formula	space group	case	theory	remark	result	experiment
C1 Hf6 N3	Pm, No. 6	(100) biaxial strain, ε = -0.75%	LAK	-	theoretical band gap 0.00 eV	-
Mg2Zn3O5	I-4m2	-	rigid-ion Morse (force field)	-	elastic constant C44 63.59 GPa; Poisson's ratio (Hill average) 0.385; longitudinal speed of sound in a polycrystal 6.366 km/s; transverse speed of sound in a polycrystal 2.756 km/s; elastic Debye temperature 406.6 K	-
Al1 F4 K1	Cmmm, No. 65	-	SevenNet-0+D3(BJ) (machine-learned potential)	-	volume 14.7 Å³/atom	Al1 F4 K1 (P4/mbm): volume 13.05 Å³/atom (diffraction)
O2 Sc1 Tl1	R$\bar{3}$m, No. 166	-	DFT-PBE	-	theoretical band gap 0.79 eV	-
ScAlNb2O8	C222	+3.6% biaxial strain in the (010) plane, other dimensions held	DFT-PBEsol	doubtful	hole mass (harmonic mean over directions) 1.778 m_e	-
Ta2NbN3	P-6m2	-1.6% uniaxial strain along [1-100]	DFT-PBE	-	lattice constant a 2.923 Å; lattice constant c 8.701 Å; density 12.68 g/cm³; mean distance to the nearest neighbour 2.218 Å; shortest distance from N to its first shell of neighbours 2.215 Å; longest distance from N to its first shell of neighbours 2.241 Å	-
wurtzite BN	-	+1.5% strain applied along the [0001] axis	DFT (LDA)	-	energy relative to the unstrained cell 4.215 meV/atom; uniaxial stress, positive in tension 15.46 GPa	-
F12 Mg1 Mn3 Na4	Cmmm, No. 65	-	DFT (r2SCAN)	-	largest spin moment on one atom 4.620 μB	-
GeSb2Se2Te2	-	sheet	r2SCAN+SOC	-	theoretical smallest direct gap 0.419 eV	-
Si1 Ta1	Pnma, No. 62	-	PET-OMAD-S (machine-learned potential)	-	volume 15.0 Å³/atom	-
Ag3 Zn1	Cmmm, No. 65	-	revPBE	-	transverse speed of sound in a polycrystal 1.661 km/s; elastic Debye temperature 213.3 K	-
K2NiF4-type Ba$_2$SnO$_4$	-	(001) biaxial strain, ε$_∥$ = -3.6%, ε$_⊥$ = 0	vdW-DF-C09	-	theoretical band gap 2.88 eV	-
Ca1 S3 V1	P4mm, No. 99	ferromagnetic	DFT-PBE	-	volume 22.6 Å³/atom	-
Cr1 Mo2 N3	R$\bar{3}$, No. 148	-	DFT (r2SCAN)	doubtful	theoretical band gap 0.00 eV	-
As1 Ga1 In1 N1	Pm, No. 6	-0.5% strain applied along the [010] axis	DFT-PBEsol	-	density of states within about 0.2 eV of the Fermi level 0.113 states/eV per atom; energy relative to the unstrained cell 0.172 meV/atom; uniaxial stress, positive in tension -0.515 GPa	-
Al1 N4 Sc2 Y1	C2/m, No. 12	-	PET-OMat-S (machine-learned potential)	-	volume 11.7 Å³/atom	-
HfSn2GeO8	Cmm2	+3% uniaxial strain along [100]	HSE06@PBE	-	theoretical band gap 3.62 eV	-
Au1 Cu1 P1	P4/nmm, No. 129	-	PET-OMat-S (machine-learned potential)	-	lowest optical phonon at the zone centre (negative if imaginary) -70.25 cm⁻¹	-
ZrTa7Si8	Amm2	-	PET-OMat-S (machine-learned potential)	-	bulk modulus 163 GPa	-
Ga1 N4 Sc3	Cmmm, No. 65	-	DFT-PBE	-	theoretical band gap 0.56 eV	-
delta-WN	P$\bar{6}$m2, No. 187	+1.6% strain applied along the [1$\bar{1}$00] axis	DFT-PBE	-	lattice constant a 2.904 Å; lattice constant c 2.891 Å; density 15.70 g/cm³; mean distance to the nearest neighbour 2.204 Å; shortest distance from W to its first shell of neighbours 2.204 Å; longest distance from W to its first shell of neighbours 2.217 Å	unstrained WN (delta, hexagonal, P-6m2): a = 2.893, c = 2.826 Å; unstrained WN (hexagonal, P-6m2): density 15940 kg/m³
F4 Mg1 Zn1	I4$_1$/amd, No. 141	-	PBE+D3	-	electron effective mass 0.45 m_e	-
Mn5 Pt2 Re1	P4/mmm, No. 123	-	DFT (LDA)	-	density of states within about 0.2 eV of the Fermi level 0.774 states/eV per atom; spin polarisation near the Fermi level -9.68 %; largest spin moment on one atom 2.827 μB	-
Br1 In1	Cmcm, No. 63	-	DFT (r2SCAN)	-	theoretical smallest direct gap 1.633 eV	smallest direct gap 2.33 eV (2 K, polarised reflection)